DFT results

formula; space group; case; theory; cell volume per atom [Å³ per atom]; experimental value
fluorite-type AuIn2; -; (001)-plane biaxial strain: -0.5%; DFT-PBE; 24.8; unstrained AuIn2 (Fm-3m): volume = 22.91 Å³/atom (diffraction)
rock-salt SnAs; Fm-3m; -; PET-MAD-S 1.6 (machine-learned potential); 23.9; -
ScMn6Ge6; P6/mmm; -; DFT-PBE; 14.2; volume = 14.33 Å³/atom (diffraction)
Li3ZnSn; R3m; -; DFT-PBE; 17.0; -
VMoGe4; P21/m; under uniaxial strain of -2% in the [100] direction; SevenNet-0 (machine-learned potential); 15.7; -
α-Pb3SO6; -; -; rev-vdW-DF2; 16.5; volume = 16.23 Å³/atom (diffraction)
sinoite (disilicon dinitride oxide); -; (001)-plane biaxial strain: +2%; MACE-MPA-0 (machine-learned potential); 12.6; unstrained Si2N2O (Cmc21): volume = 11.76 Å³/atom (diffraction)
Co (cobalt); I-43m; -; PET-OMat-S (machine-learned potential); 11.0; Co (Fm-3m): volume = 11.17 Å³/atom (diffraction)
SnGeS2Se2; Pm; under uniaxial strain of +2.4% in the [001] direction; PET-OMAD-S+D3(BJ) (machine-learned potential); 20.9; -
HfSnO4; R-3m; -; DFT-PBE; 11.2; -
Ba2SrTi3O9; Cmmm; -; DFT-PBEsol; 12.4; -
La2MnTiO6; Fm-3m; -; CHGNet 0.3.0 (machine-learned potential); 12.8; -
CuOsCa2O6; Fm-3m; -; rVV10; 12.2; -
ZrTiVN3; P3m1; under uniaxial strain of +1.6% in the [1-100] direction; DFT-r2SCAN; 10.2; -
wurtzite MgSe; P63mc; -; SevenNet-0 (machine-learned potential); 27.0; -
Co10Pd5Ni; Pm; -1% uniaxial strain along [001]; EAM (force field); 12.4; -